[r2SCAN meta-GGA] monoclinic Sr3H2(BH4)2F2 (Cc): formation energy from the elements = -1.14 eV per atom
[r2SCAN meta-GGA] trigonal TmGaO3 (P-3c1): formation energy from the elements = -3.07 eV per atom
[r2SCAN meta-GGA] ThSF2 (P21/m): formation energy from the elements = -3.59 eV per atom
[r2SCAN+rVV10] cubic Sr2HfSiO6 (Fm-3m): formation energy from the elements = -3.46 eV per atom
[HSE06 hybrid DFT] cubic beryllium telluride (F-43m): formation energy from the elements = -0.50 eV per atom
[r2SCAN meta-GGA] monoclinic NiCu3Al7 (Cm): formation energy from the elements = -0.30 eV per atom
[r2SCAN meta-GGA] bcc gold, no spin: formation energy from the elements = 0.02 eV per atom
[r2SCAN meta-GGA] orthorhombic NdZn2 (Imma): formation energy from the elements = -0.41 eV per atom
[r2SCAN+U] Sr6Ni4Ga2O17 (C2): formation energy from the elements = -2.10 eV per atom
[r2SCAN+rVV10] PbBrF (P4/nmm): formation energy from the elements = -1.89 eV per atom
[HSE06 hybrid DFT] hexagonal InGaO3 (P63/mmc): formation energy from the elements = -1.79 eV per atom
[r2SCAN meta-GGA] trigonal Mg3Zn4Ge4TeO18 (P3): formation energy from the elements = -1.94 eV per atom
[r2SCAN+rVV10] tetragonal BaAgAs (P4/nmm): formation energy from the elements = -0.83 eV per atom
[r2SCAN+rVV10] orthorhombic Cs2Pt3Si4 (Ibam), no spin: formation energy from the elements = -0.41 eV per atom
[r2SCAN meta-GGA] orthorhombic Ba2Pd2Al (Fdd2): formation energy from the elements = -0.61 eV per atom
[r2SCAN+rVV10] tetragonal thallium iodide (I4/mmm): formation energy from the elements = -0.45 eV per atom; vs measured: TlI (Cmcm): formation enthalpy = -123.8 kJ/mol (298 K)
[r2SCAN+rVV10] Nb2CS2 (P3m1): formation energy from the elements = -1.07 eV per atom
[r2SCAN+rVV10] trigonal ZnInIO6 (P312): formation energy from the elements = -1.10 eV per atom
[r2SCAN+rVV10] tetragonal CsAu4InS4 (P4_2/nmc): formation energy from the elements = -0.46 eV per atom
[r2SCAN meta-GGA] orthorhombic CoGeTe (Pbca): formation energy from the elements = -0.12 eV per atom
[r2SCAN meta-GGA] triclinic Sr3Sn4Se7 (P1): formation energy from the elements = -1.25 eV per atom
[DFT (PBE)] RbNi2Se2 (I4/mmm): formation energy from the elements = -0.51 eV per atom
[vdW-DF-cx] monoclinic Al2SnSe4 (C2): formation energy from the elements = -0.66 eV per atom
[r2SCAN meta-GGA] orthorhombic LiAlSnO4 (Imma): formation energy from the elements = -2.40 eV per atom
[r2SCAN+rVV10] trigonal zirconium molybdate (P-3m1): formation energy from the elements = -2.53 eV per atom
[BEEF-vdW] triclinic HfZrGe4 (P-1): formation energy from the elements = -0.48 eV per atom
[r2SCAN+rVV10] trigonal manganese(II) chloride (P-3m1): formation energy from the elements = -1.67 eV per atom; vs measured: MnCl2 (R-3m): formation enthalpy = -112.3 kcal/mol (298 K)
[r2SCAN meta-GGA] orthorhombic K5AlO4 (I222): formation energy from the elements = -1.85 eV per atom
[r2SCAN+U] La2CeO4S (R-3m): formation energy from the elements = -3.59 eV per atom
[r2SCAN meta-GGA] cubic GdCu5: formation energy from the elements = -0.14 eV per atom
[r2SCAN meta-GGA] beta-Li3PO4 (Pmn21): formation energy from the elements = -2.59 eV per atom; vs measured: formation enthalpy = -2096 kJ/mol (powder, 298.15 K, evaluated thermochemical data)
[r2SCAN meta-GGA] SrNi4Al (Cmmm): formation energy from the elements = -0.19 eV per atom